Volume, by material and method

### CdC5ONH5Cl2 (C2/c)
| source | value | notes |
|---|---|---|
| experiment | 12.86 Å³/atom | 293 K, diffraction |
| r²SCAN+rVV10 | 12.5 Å³/atom | calculated |

### NdRh2Sn4 (Pnma)
| source | value | notes |
|---|---|---|
| experiment | 21.56 Å³/atom | diffraction |
| DFT-r2SCAN | 21.43 Å³/atom | calculated |

### TlGaTe2 (I4/mcm)
| source | value | notes |
|---|---|---|
| experiment | 30.48 Å³/atom | diffraction |
| DFT-HSE06 | 31.75 Å³/atom | calculated |
| DFT-r2SCAN | 31.76 Å³/atom | calculated |
| PBE0 | 31.71 Å³/atom | calculated |

### MoOF4 (P21/c)
| source | value | notes |
|---|---|---|
| experiment | 15.25 Å³/atom | diffraction |
| r²SCAN+rVV10 | 14.04 Å³/atom | calculated |

### rock-salt NaF
| source | value | notes |
|---|---|---|
| experiment | 12.49 Å³/atom | 341 K, diffraction |
| DFT-r2SCAN | 12.12 Å³/atom | calculated |
| DFT-PBEsol | 12.4 Å³/atom | calculated |
| PBE0 | 12.45 Å³/atom | calculated |

### NiAs-type NbS
| source | value | notes |
|---|---|---|
| experiment | 15.42 Å³/atom | diffraction |
| DFT-PBEsol | 15.12 Å³/atom | calculated |
| DFT-HSE06 | 15.25 Å³/atom | calculated |
| DFT (LDA) | 14.8 Å³/atom | calculated |

### ErAu2 (I4/mmm)
| source | value | notes |
|---|---|---|
| experiment | 19.94 Å³/atom | diffraction |
| DFT-PBE | 20.75 Å³/atom | calculated |
| DFT-HSE06 | 20.31 Å³/atom | calculated |
| DFT (LDA) | 19.07 Å³/atom | calculated |

### C5H2Cl2N4 (P212121)
| source | value | notes |
|---|---|---|
| experiment | 13.51 Å³/atom | 120 K, diffraction |
| r²SCAN+rVV10 | 13.11 Å³/atom | calculated |

### OsOF5 (Pna21)
| source | value | notes |
|---|---|---|
| experiment | 13.79 Å³/atom | 133 K, diffraction |
| r²SCAN+rVV10 | 13.01 Å³/atom | calculated |

### BaLa2BeO5 (P21/c)
| source | value | notes |
|---|---|---|
| experiment | 14.01 Å³/atom | diffraction |
| DFT-r2SCAN | 14.09 Å³/atom | calculated |

### KBiO2 (C2/c)
| source | value | notes |
|---|---|---|
| experiment | 18.92 Å³/atom | diffraction |
| DFT-HSE06 | 19.72 Å³/atom | calculated |
| DFT-r2SCAN | 19.11 Å³/atom | calculated |
| DFT-PBE | 20.34 Å³/atom | calculated |

### TlAgTe2 (I-4m2)
| source | value | notes |
|---|---|---|
| experiment | 29.23 Å³/atom | diffraction |
| DFT-r2SCAN | 29.97 Å³/atom | calculated |
| DFT (LDA) | 26.84 Å³/atom | calculated |
| PBE0 | 29.41 Å³/atom | calculated |